Computed values

crystal, space group, expt., functional, result
Zn2Fe2CsAs3, P4mm, -, PBE, volume 21.9 Å³/atom
Li7SbSi2O10, C2/m, -, r2SCAN, energy of formation -2.37 eV/atom
Hg8O5Br2, P1, -, r2SCAN+rVV10, volume 20.3 Å³/atom
InAu5K3, Imma, "volume = 25.80 Å³/atom (293 K, diffraction)", r2SCAN, volume 25.9 Å³/atom
Rb3Fe2O7P, Cm, -, PBE, volume 18.3 Å³/atom
cubic BiAgCs2I6, -, -, r2SCAN, density 4.98 g/cm³; energy above competing phases 19 meV/atom; cohesive energy 2.42 eV/atom
Fe2La2Si2N, C2/m, -, r2SCAN, volume 18.2 Å³/atom
Li3SrReN3, R-3, -, HSE06, calculated band gap 1.78 eV